First-principles data

We ran r2SCAN+U on orthorhombic SrMnO2(SO4) (space group Pnma) and found that its ΔHf is -2.14 eV per atom. When monoclinic Mg3Fe9O16 (space group P2) is calculated with r2SCAN+U, the ΔHf is -2.00 eV per atom. When trigonal MgZnMo2N4 (space group P-3m1) is calculated with r2SCAN, the ΔHf is -0.74 eV per atom. When tetragonal CoInF7 (space group P4/nmm) is calculated with r2SCAN+U+rVV10, the ΔHf is -2.07 eV per atom. We ran r2SCAN+rVV10 on orthorhombic Y2Cu2MgS5 (space group Cmc2_1) and found that its theoretical VBM–CBM gap is 1.61 eV. When orthorhombic HfO(NO3)2 (space group Immm) is calculated with r2SCAN+rVV10, the cell volume per atom is 13.4 A^3/atom. When tetragonal FeSe (space group P4/nmm) is calculated with r2SCAN, the largest site-resolved magnetic moment is 3.07 Bohr magnetons, the magnetisation μ0M is 0.00 T and the energy advantage of parallel spin alignment over the best alternative arrangement is -335.5 meV per magnetic atom. When monoclinic PdAl2O4 (space group P2/m) is calculated with r2SCAN, the cell volume per atom is 10.2 A^3/atom. When tetragonal Mn4BeAlB4 (space group I-4m2) is calculated with r2SCAN, the ρ_calc is 5.63 g cm⁻³, the cohesive energy Ec is 4.86 eV per atom and the total density of states (TDOS) at EF is 0.261 per eV per atom. When tetragonal Mg3NTe2 (space group P4/nmm) is calculated with r2SCAN+rVV10, the ΔHf is -0.89 eV per atom. Measurements on BaSO4 (Pnma) find a volume of 14.45 Å³/atom (diffraction). We ran r2SCAN on cubic BaSO4 and found that its cell volume per atom is 16.1 A^3/atom. We ran r2SCAN on WFeB (space group Pnma) and found that its ρ_calc is 13.28 g cm⁻³, its decomposition energy (negative if stable) is 11 meV/atom, its cohesive energy Ec is 6.58 eV per atom and its total density of states (TDOS) at EF is 0.57 per eV per atom. We ran r2SCAN+rVV10 on AcPtPO (space group I4/mmm) (no spin) and found that its cell volume per atom is 18.6 A^3/atom. We ran r2SCAN on the (211) surface of CrMn2Co3B3 (space group Pmma) and found that its surface energy is 2.95 J/m2. We ran r2SCAN+U on RbFeSiO4 (space group P31c) and found that its cell volume per atom is 16.1 A^3/atom. When monoclinic CrSnF7 (space group P2/c) is calculated with r2SCAN+U+rVV10, the ρ_calc is 4.95 g cm⁻³. When monoclinic La2MnIrN4 (space group C2/c) is calculated with r2SCAN (remark: the magnetic order is undecided), the largest site-resolved magnetic moment is 1.84 Bohr magnetons, the magnetisation μ0M is 0.20 T, the magnitude of the spin polarisation of the Fermi-level density of states is 74 % and the energy advantage of parallel spin alignment over the best alternative arrangement is 2 meV per magnetic atom. When triclinic Na3CoO(CO3)2 (space group P-1) is calculated with r2SCAN+U, the bulk modulus K is 38 GPa. We ran r2SCAN on DyFe4Al8 (space group I4/mmm) and found that its ΔHf is -0.38 eV per atom. When rhombohedral FeSc3O6 (space group R-3) is calculated with r2SCAN+U, the largest site-resolved magnetic moment is 4.03 Bohr magnetons, the magnetisation μ0M is 0.00 T and the energy advantage of parallel spin alignment over the best alternative arrangement is -5 meV per magnetic atom. When monoclinic Al2O(P2O7) (space group C2/c) is calculated with HSE06, the theoretical smallest direct gap is 6.89 eV. Experimentally, TeO2 (α (paratellurite), P41212) has a density of 6 g/cm³ (single crystal). We ran r2SCAN+D4 on orthorhombic TeO2 (space group Pnma) and found that its ρ_calc is 6.15 g cm⁻³ and its decomposition energy (negative if stable) is 71 meV/atom. When triclinic Ga2TaSe5 (space group P1) is calculated with r2SCAN+rVV10, the largest site-resolved magnetic moment is 0.39 Bohr magnetons, the magnetisation μ0M is 0.00 T and the energy advantage of parallel spin alignment over the best alternative arrangement is -40 meV per magnetic atom. When the (001) surface of orthorhombic Rb3Hg2 (space group Immm) is calculated with r2SCAN, the electron work function is 1.95 eV. We ran r2SCAN+U on monoclinic Li9Al13Cr6O30 (space group P2/m) and found that its largest site-resolved magnetic moment is 3.00 Bohr magnetons and its magnetisation μ0M is 0.53 T. When SO2 (space group Aea2) is calculated with derived from diffusion Monte Carlo on cohesion (with LDA's fixed nodes) and from the RPA on formation and cohesion (on r2SCAN's orbitals), the RPA underestimation of the cohesive energy is 0.15 eV per atom. When rhombohedral V5O6 (space group R-3) is calculated with r2SCAN+U, the bulk modulus K is 180 GPa. When Ru3AlSb4 (space group Pmn21) is calculated with r2SCAN+rVV10, the ΔHf is -0.32 eV per atom. We ran HSE06 on PrVO4 (space group I41/amd) and found that its cell volume per atom is 14.8 A^3/atom. When infinite-layer SrCuO2 (space group P4/mmm) is calculated with r2SCAN+U+rVV10, the ΔHf is -2.00 eV per atom. When orthorhombic Ba2ScInSe5 (space group Cmc2_1) is calculated with r2SCAN, the theoretical smallest direct gap is 1.79 eV. When tetragonal Fe3IrCd (space group P4/nmm) is calculated with r2SCAN, the ΔHf is -0.04 eV per atom.